Computed values

When CaMoO3 (Pbcm) is calculated with r²SCAN+rVV10, the volume is 11.8 Å³/atom. Experimentally, CaMoO3 (Pnma) has a volume of 11.84 Å³/atom (diffraction).

When tetragonal Ru₃Ge (I4̄, #82) is calculated with DFT-r2SCAN, the volume is 14.0 Å³/atom.

When hexagonal MnY₂BaHPO₂F₂ (P6₃mc, #186) is calculated with DFT-r2SCAN, the volume is 16.2 Å³/atom.

We ran DFT-r2SCAN on ZnZrO3 (P63mc) and found that its volume is 11.9 Å³/atom.

When monoclinic Mg₅SiP₂ (C2/c, #15) is calculated with r²SCAN+rVV10, the volume is 21.6 Å³/atom.

We ran DFT-r2SCAN on NbMn3Ni5 (R3) and found that its volume is 12.3 Å³/atom.

We ran DFT-r2SCAN on monoclinic BeCd₂O₃ (C2/c, #15) and found that its volume is 12.6 Å³/atom.

When bct Sn (I4/mmm, #139) is calculated with DFT-r2SCAN, the volume is 27.3 Å³/atom. Measurements on it find a volume of 29.51 Å³/atom (diffraction).